PbSiO₄ [P2₁]; PBE; density 5.026 g/cm³; mean distance to the nearest neighbour 1.789 Å; lattice constant a 5.267 Å; lattice constant b 4.577 Å; lattice constant c 8.204 Å; β of the conventional cell 90.27 °
Ge₂STe [Pmmn]; PBEsol; density 5.611 g/cm³; mean distance to the nearest neighbour 2.699 Å; lattice constant a 3.965 Å; lattice constant b 5.684 Å; lattice constant c 8.007 Å; mean distance from the Ge site to its 6 nearest neighbours 2.833 Å
lithium hexafluoroarsenate(V) (LiAsF₆) [R3̄], under +1.12% shear between [112̄0] and [11̄00]; HSE06; calculated band gap 7.6 eV
rock-salt SiC [Fm-3m]; PET-OMAD-S (machine-learned potential); energy relative to the R3m structure 657.8 meV/atom
Mg3Sb2 [Pn-3m]; PBEsol; density 3.639 g/cm³; mean distance to the nearest neighbour 2.862 Å; lattice constant a 6.610 Å; mean distance from the Sb site to its 6 nearest neighbours 2.862 Å; vs experiment: Mg3Sb2 (P-3m1): density = 4.088 g/cm³ (298 K)
Al₂NP [R3m]; r2SCAN (remark: doubtful: it includes the strain energy of another functional's geometry); formation energy -0.8 eV/atom
Hf₂CAl [Imm2]; LDA (remark: doubtful: it includes the strain energy of another functional's geometry); formation energy -0.3 eV/atom
GeSi₅ [Pm], under +1.2% shear between [010] and [001]; GFN1-xTB (tight binding) (remark: doubtful: the gap is so narrow that the bands may be inverted); mean electron effective mass 0.34 m_e
NbTaMo₂ [Fm3̄m], -1% (001) biaxial strain; optB86b-vdW; density of states within about 0.2 eV of the Fermi level 0.575 states/eV per atom
Li₂SrGa₂ [I4/mmm], (001) plane strained biaxially by +3%, remaining dimensions unchanged; PBE (remark: without LO-TO splitting); highest zone-center phonon frequency 309 cm-1
SnZrO3 [Pm-3m]; PET-OMAD-S (machine-learned potential); shear modulus (Hill average) 72.41 GPa; Young's modulus (Hill average) 189.3 GPa; elastic constant C11 319.1 GPa; elastic constant C12 86.12 GPa; elastic constant C44 52.14 GPa; Poisson's ratio (Hill average) 0.307
Cd₄SnSeTe₄ [R3m]; LDA (remark: doubtful); density of states within about 0.2 eV of the Fermi level 0.224 states/eV per atom
h-scandium(III) nitride [P6₃/mmc]; PBE (remark: doubtful); static dielectric constant 35; vs experiment: ScN (Fm-3m): static permittivity = 29.5 (film, spectroscopic ellipsometry)
Hf₂Zr₂C₃N [R3̄m], +0.5% (0001) biaxial strain; r2SCAN; volume 13 Å³/atom
Ag2NiAl [P3m1], at 2.5 GPa; BLYP (remark: doubtful); mean Fermi velocity 5.713 10⁵ m/s
In3AlO6 [R3], +1.5% biaxial strain in the (11-20) plane; r2SCAN (remark: doubtful); hole mass (harmonic mean over directions) 2.402 m_e